{"formula": "3C-SiC", "sg": "F-43m", "experiment": "shear modulus 168.3 GPa (β, cubic), Young's modulus 430 GPa (β, cubic), Poisson's ratio 0.181 (cubic, 293 K, polycrystal average from single-crystal data), Vickers hardness 2500 kgf/mm² (β, pressureless-sintered dense commercial ceramic), longitudinal speed of sound 11.2 km/s (cubic)", "xc": "MEAM (force field)", "Hill shear modulus [GPa]": 131.2, "Hill Young's modulus E_H [GPa]": 330.8, "relative energy vs. the wurtzite polymorph [meV atom⁻¹]": -8.50, "ν (Hill average)": 0.261, "Vickers hardness H_V from an empirical formula [GPa]": 19.81, "polycrystalline longitudinal elastic wave velocity v_l [km/s]": 11.23}
{"formula": "zinc-blende GaSb", "sg": "F-43m, #216", "experiment": "shear modulus 34.2 GPa (isotropic average of measured elastic constants), Young's modulus 88 GPa (zincblende, isotropic polycrystal average), C11 88.34 GPa (cubic), C12 40.4 GPa (ZnS type, single crystal, adiabatic), C44 43.25 GPa (zincblende, single crystal, 298 K), Poisson's ratio 0.248 (isotropic average of measured elastic constants)", "xc": "LDA", "Hill shear modulus [GPa]": 33.28, "Hill Young's modulus E_H [GPa]": 83.48, "C11 [GPa]": 87.63, "C12 [GPa]": 41.09, "C44 [GPa]": 42.30, "ν (Hill average)": 0.254}